Simulation summary

- Hf3Co2NiSi3 [P3m1], (11-20) surface, 7.9 Å film: HSE06 hybrid DFT work function 3.83 eV
- NiTa2Se6 [C2/m], ultrathin sheet, 2-layer slab: BEEF-vdW density of states within about 0.2 eV of the Fermi level 0.191 states/eV per atom
- ZrIr2In(100) [I4/mmm], slab thickness = 4.3 Å: HSE12s+SOC (remark: doubtful: it includes the strain energy of another functional's geometry) surface energy 2.08 J/m²
- ordered Hf0.2Zr0.8Se1.4Te0.6 [P3m1], point defect Cl_Se (site 7 of 7), site fraction 1/21: rVV10 density of states within about 0.4 eV of the Fermi level 0.329 states/eV per atom
- SmN [Fm-3m]: DFT-LDA density of states within about 0.4 eV of the Fermi level 3.709 states/eV per atom, spin polarisation near the Fermi level 99.53 %, largest spin moment on one atom 5.150 μB [lab value: ordered moment 0.035 μB (for Sm)]
- V3Mo2Rh(110) [P4/mmm], slab thickness = 8.6 Å: WC density of states within about 0.2 eV of the Fermi level 1.157 states/eV per atom
- Ga2Al3As3Sb2 [Imm2], neutral Al vacancy (next to 4 Sb), 30-atom cell, from the pure elements: rev-vdW-DF2 (remark: doubtful: it includes the strain energy of another functional's geometry) defect formation energy 1.61 eV
- BiIn2GaS6 [P21/m]: r2SCAN meta-GGA shortest distance between two atoms 2.247 Å
- Mn3PtS8 [R-3m], ultrathin sheet, 1L: HSE06 hybrid DFT electron affinity 5.31 eV
- Ti8Ir2AgAu [I4/mmm]: MS2 (remark: doubtful: it includes the strain energy of another functional's geometry) energy of mixing from Ti4IrAu and Ti4IrAg in the P4/mmm structure -2.906 meV/atom
- Sc4AuSeS2 [P2/m]: r²SCAN+SOC density of states within about 0.4 eV of the Fermi level 0.542 states/eV per atom
- ordered W0.75Mo0.25 [I4/mmm]: HSE06 hybrid DFT calculated band gap 0.00 eV